Calculated properties

Compound, Space group, System, Method, Remark, Result, measured
ZrGe2O6, P-31m, -, r2SCAN+D3(BJ), -, formation energy -2.48 eV/atom, -
rhombohedral Al5N2As2Sb, #160, -, vdW-DF-cx, doubtful, density of states within about 0.2 eV of the Fermi level 0.135 states/eV per atom, -
tetragonal ZrRu4Al3, #123, -, r2SCAN meta-GGA, -, resistivity from phonons at 300 K (in the basal plane) 15.28 μΩ cm; resistivity from phonons at 300 K (along c) 15.13 μΩ cm; electron-phonon coupling constant λ 0.344; electrons' mean free path at 300 K 6.678 nm, -
cubic MgAl, #221, -, GGA-PBEsol, -, density of states within about 0.2 eV of the Fermi level 0.366 states/eV per atom; mean Fermi velocity 13.16 10⁵ m/s, -
c-Zr3N4, -, "(001) biaxial strain, ε = +2%", Hartree-Fock, -, "energy relative to the unstrained cell 2.449 meV/atom; mean in-plane stress, positive in tension 0.994 GPa", -
trigonal BaZnO2, #152, uniaxially strained by -3% along [1-100], HSE06 hybrid DFT, -, lowest optical phonon at the zone centre (negative if imaginary) 69.76 cm⁻¹, -
cubic KNbF6, #225, -, SevenNet-0 (machine-learned potential), without LO-TO splitting, highest zone-center phonon 644 cm-1, -
trigonal HgZnSeTe, #156, -, GGA-PBEsol, -, formation energy -0.31 eV/atom, -
trigonal TiSnS4, #156, "(0001) biaxial strain, ε = -1%", DFT-LDA, -, computed band gap 0.26 eV, -
cubic AgSn2, #225, in the CuSn2 lattice, GGA-PBEsol, -, lowest optical phonon at the zone centre (negative if imaginary) 133.3 cm⁻¹, -
perovskite MgGeO3, #62, -, HSE06 hybrid DFT, without LO-TO splitting, highest zone-center phonon 790 cm-1, "MgGeO3 (R-3): highest zone-centre phonon 719 cm⁻¹ (powder, 293 K, Raman spectroscopy)"
tetragonal MnCu8, #139, -, DFT-LDA, not the ground state, density of states within about 0.2 eV of the Fermi level 0.449 states/eV per atom; spin polarisation near the Fermi level -40.83 %; largest spin moment on one atom 3.584 μB, -
cubic Sc6SiGeC2, #225, "(001) biaxial strain, ε = +1.6%", DFT-LDA, without LO-TO splitting, highest zone-center phonon 615 cm-1, -
Sc5SbAs4, Immm, -, PET-OMAD-S (machine-learned potential), -, formation energy -1.31 eV/atom, -
monoclinic ScAgSe2, #12, -, HSE06 hybrid DFT, -, volume 23.9 Å³/atom, -
tetragonal In2Al2SbAs3, #115, uniaxially strained by +1.5% along [001], GGA-PBEsol, -, volume 26.9 Å³/atom, -